wolframite-type MgMoO4, -3.6% (001) biaxial strain
functional: r2SCAN
volume per atom: 10.4 Å³/atom
observed: unstrained MgMoO4 (C2/m): volume 13.23 Å³/atom (293 K, diffraction)

MgIn2Se4 (I-4)
functional: PET-MAD-S 1.6 (machine-learned potential)
E_form: -0.93 eV per atom

Sc3CoIn2 (P4/mmm)
functional: HSE06
volume per atom: 20.5 Å³/atom

intermetallic Ti5Cr (Cmmm)
functional: LDA
remark: doubtful: it includes the strain energy of another functional's geometry
E_form: 0.05 eV per atom

beta1-Cu3Al, -1% (111) biaxial strain
functional: r2SCAN
N(E) within ~0.2 eV of E_F: 0.252 states/eV per atom
average Fermi velocity: 12.24 10⁵ m/s
E_strain: 2.714 meV/atom
half-trace of the in-plane stress tensor (compression negative): -3.675 GPa

Ta2TiCN2 (Ama2)
functional: PBEsol
volume per atom: 11.1 Å³/atom

vanadium ruthenium silicide (V5RuSi2) (P-4m2), in the unit cell of V5RuGe2
functional: HSE06
calculated band-gap energy: 0.00 eV

Ge5Pb3C6 (Cm)
functional: PBEsol
remark: without LO-TO splitting
top zone-centre optical mode: 1578 cm-1

WTiSi3C5 (P3m1), -2.4% uniaxial deformation along [11-20], cell otherwise fixed
functional: SCAN+rVV10
remark: doubtful: the cells may differ in a second way, such as a distortion that only some of them made, so their differences needn't come from the stated change
N(E) within ~0.2 eV of E_F: 0.223 states/eV per atom
E_strain: 5.325 meV/atom
uniaxial stress σ (positive in tension): -9.064 GPa

C4N6 (Cmce)
functional: r2SCAN+D3(BJ)
frequency of the lowest Γ-point optical mode (negative values denote imaginary frequencies): 66.10 cm-1

NaCdPO4 (I-4)
functional: r2SCAN
frequency of the lowest Γ-point optical mode (negative values denote imaginary frequencies): 102.7 cm-1
ε_∞ (isotropic average): 2.455
orientationally averaged refractive index in the long-wavelength limit: 1.567
linear birefringence (e-ray index minus o-ray index): 0.001

zinc blende BeSe (F-43m), -1.5% (001) biaxial strain
functional: r2SCAN
E_strain: 3.750 meV/atom
half-trace of the in-plane stress tensor (compression negative): -2.313 GPa

lead sulfide (PbS2) (P42/mnm)
functional: PBEsol
calculated band-gap energy: 0.00 eV

GeS2 (P42/mnm)
functional: r2SCAN
volume per atom: 20.2 Å³/atom
observed: GeS2 (I-42d): volume 22.88 Å³/atom (diffraction)

PbGeSi6 (Cm)
functional: HSE06
frequency of the lowest Γ-point optical mode (negative values denote imaginary frequencies): 55.63 cm-1

BaAg2Sn2 (I4/mmm), +0.75% biaxial strain in the (100) plane
functional: HSE06
calculated band-gap energy: 0.00 eV

Ni3Co4Ge2 (P-3m1)
functional: HISS
remark: doubtful
volume per atom: 12.3 Å³/atom

chalcopyrite CuTlTe2
functional: HSE06
volume per atom: 31.5 Å³/atom

TaSi (Pnma), +1% uniaxial strain along [001]
functional: HSE06
remark: without LO-TO splitting
top zone-centre optical mode: 450 cm-1

Ti2In (Cmcm), -1.5% biaxial strain in the (001) plane
functional: HSEsol
volume per atom: 17.3 Å³/atom

barium magnesium phosphide (BaMg5P4) (P-3m1), uniaxial strain ε = +0.75% along [1-100]
functional: vdW-DF2
calculated band-gap energy: 1.12 eV

calcium lanthanum tin oxide (CaLa2SnO6) (R3)
functional: PBEsol
calculated band-gap energy: 3.78 eV

platinum boride (Pt2B) (Pnnm)
functional: PBEsol
volume per atom: 12.9 Å³/atom

yttrium tantalum germanide (YTaGe) (P4/nmm)
functional: HSE06
E_form: -0.71 eV per atom

KCaI2Br (P1), +1% (001) biaxial strain
functional: PET-MAD-S 1.6+D3(BJ) (machine-learned potential)
volume per atom: 41.3 Å³/atom

Sc5AgS8 (F-43m)
functional: PBEsol
orientationally averaged effective hole mass (harmonic average): 0.811 mₑ
Hill shear modulus: 20.73 GPa
Young's modulus (Voigt–Reuss–Hill average): 57.15 GPa
elastic constant C11: 96.98 GPa
elastic constant C12: 69.18 GPa

intermetallic CoMn3Ni4 (P4/mmm), +2.4% uniaxial deformation along [110], cell otherwise fixed
functional: MEAM (force field)
remark: not the ground state
frequency of the lowest Γ-point optical mode (negative values denote imaginary frequencies): 63.51 cm-1

vanadium tin nitride (V3SnN) (Pm-3m)
functional: PET-OMAD-S (machine-learned potential)
volume per atom: 12.5 Å³/atom

double perovskite Ba2ScNbO6 (Fm-3m)
functional: SevenNet-l3i5 (machine-learned potential)
frequency of the lowest Γ-point optical mode (negative values denote imaginary frequencies): 98.11 cm-1

intermetallic LaRuSn (P4/nmm)
functional: PBEsol
frequency of the lowest Γ-point optical mode (negative values denote imaginary frequencies): 73.65 cm-1
300 K lattice-scattering resistivity in the basal plane: 104.1 μΩ cm
ρ_c (phonon-limited, 300 K): 84.36 μΩ cm
electron-phonon coupling parameter: 0.634
electron mean free path λ (300 K): 2.007 nm

barium beryllium silicide (BaBeSi) (Pnma)
functional: MS-PBEl
N(E) within ~0.4 eV of E_F: 0.246 states/eV per atom

TiSi3C4 (P3m1), +2.4% uniaxial deformation along [1-100], cell otherwise fixed
functional: r2SCAN
E_strain: 8.186 meV/atom
uniaxial stress σ (positive in tension): 9.903 GPa